According to LDA, barium manganese arsenide (I4/mmm) has a heat of formation of -0.6 eV per atom.
At the r2SCAN+rVV10 level, Sr(N3)2 (Fddd) shows a cohesive energy of 4.68 eV per atom.
At the r2SCAN0 level, Pt2B (P6_3/mmc) shows a volume of 13 Å³/atom.
As measured, CsCdAuS2 (orthorhombic) has a band gap of 3.06 eV. According to r2SCANh, CsCdAuS2 (Cmme) has a computed bandgap of 3.2 eV.
In the lab, KBr (Fm-3m) shows a zone-centre TO phonon of 114.8 cm⁻¹ (NaCl structure, hyper-Raman). According to BLYP, rock-salt potassium bromide (Fm-3m) has a TO phonon frequency at Γ of 92.2 cm⁻¹.
At the BLYP level, wulfenite (PbMoO4) (I41/a) shows a highest Γ phonon frequency (with NAC) of 847 cm⁻¹.
Experimentally, CsCuS6 (P-1) has a volume of 25.24 Å³/atom (diffraction). According to PBE, CsCuS6 (P-1) (remark: it relaxed far from the starting structure) has a volume of 29 Å³/atom.
Measurements on Na2Ta4O11 (R-3c) find a = 6.198 Å (natrotantite). At the B3LYP level, Na2Ta4O11 (R-3c) shows a length of lattice vector a of 6.265 angstrom and a length of lattice vector c of 36.885 angstrom.
According to r2SCANh, platinum(IV) selenide (P-3m1) (with r2SCAN cell and atomic positions) has a computed minimum direct energy gap of 1.29 eV.
Experiment gives CoGa3 (P42/mnm) a formation enthalpy of -117.6 kJ/mol (powder, 298 K, direct synthesis calorimetry). According to r2SCANh, CoGa3 (P42/mnm) has a heat of formation of -0.1 eV per atom.
According to revPBE, molybdenum boron carbide (Cmcm) has a length of lattice vector a of 3.115 angstrom, a b-axis lattice constant of 17.537 angstrom and a length of lattice vector c of 3.079 angstrom.
Experimentally, TmPO4 (I41/amd) has a Young's modulus of 162 GPa (polycrystal, 98% dense) and a Poisson's ratio of 0.303 (polycrystal, 98% dense). According to B3LYP, thulium(III) phosphate (I4_1/amd) has a shear modulus (isotropic average) of 72.5 GPa, a polycrystalline Young's modulus E of 187 GPa, a ν (polycrystalline) of 0.292, a second-order elastic constant C11 of 275 GPa, a second-order elastic constant C12 of 29.2 GPa and a second-order elastic constant C13 of 101 GPa.
At the rVV10 level, KSb5S8 (Pc) shows a heat of formation of -0.5 eV per atom.
As measured, ErFeO3 (Pnma) has a formation enthalpy of -1397 kJ/mol (compiled experimental thermochemistry). At the r2SCAN0 level, erbium ferrite orthoferrite shows a heat of formation of -3.1 eV per atom.
In the lab, B4C (R-3m) shows a refractive index of 3.19 (at 18500 nm). At the BLYP level, tetraboron carbide (Cm) (remark: of the electrons alone, at long wavelengths) shows an index of refraction of 2.60 and a birefringence Δn of 0.0504.
When CuAlO2 (R-3m) is measured, the electronic permittivity is 5.1 (single crystal, in the basal plane, fit to refractive-index dispersion from interference fringes). At the RPBE level, delafossite copper aluminum dioxide (R-3m) shows a high-frequency dielectric constant of 5.51.
Measurements on Ag2In2GeSe6 (Cc) find an optical gap of 1.59 eV (single crystal, 200 K). According to LAK, Ag2In2GeSe6 (Cc) has a computed bandgap of 1.2 eV.
Experimentally, LiYF4 (I41/a) has a band gap of 10.0 eV (scheelite). According to vdW-DF2, LiYF4 (I41/a) has a computed minimum direct energy gap of 7.71 eV.
In experiments on BaB6 (Pm-3m), a = 4.27 Å (cP7). According to r2SCAN, barium boride (Pm-3m) has a length of lattice vector a of 4.267 angstrom.
When Tm2S3 (Ia-3) is measured, a = 12.489 Å (diffraction). At the OFR2 level, bixbyite-type dithulium trisulfide shows a length of lattice vector a of 12.393 angstrom.
At the r2SCAN level, trirutile-type magnesium ditantalate shows a high-frequency dielectric constant of 4.66.
According to LAK, YBCO-124 (Ba2YCu4O8) has a heat of formation of -2.0 eV per atom.
As measured, Ti (P63/mmc) has a bulk modulus of 108 GPa (polycrystal, 293 K). According to PET-OMat, Reuss's bound at 300 K, on a structure that the potential relaxed and DFT didn't, hcp titanium has a bulk elastic modulus of 87 GPa.
In experiments on AgGaO2 (Pna21), the volume is 13.59 Å³/atom (293 K, diffraction). According to PBE0, α-silver gallate has a volume of 12 Å³/atom.